{"compound": "C17H22B10", "space_group": "P-1", "system": "at 0.5 GPa", "method": "rVV10", "remark": "doubtful", "unit-cell parameter a [Å]": 6.643, "unit-cell edge length b [Å]": 11.57, "length of lattice vector c [Å]": 12.42, "volume change [%]": -3.339, "lab value": "C17H22B10 (P-1): a = 6.971, b = 11.76, c = 12.98 Å (single crystal, 293 K, single-crystal X-ray diffraction, on the paper's own axes)"}
{"compound": "Ge3SiC4", "space_group": "P-6m2", "system": "+2% [11-20] uniaxial strain", "method": "evGW@r2SCAN", "calculated lowest direct band-gap energy E_dir [eV]": 2.171}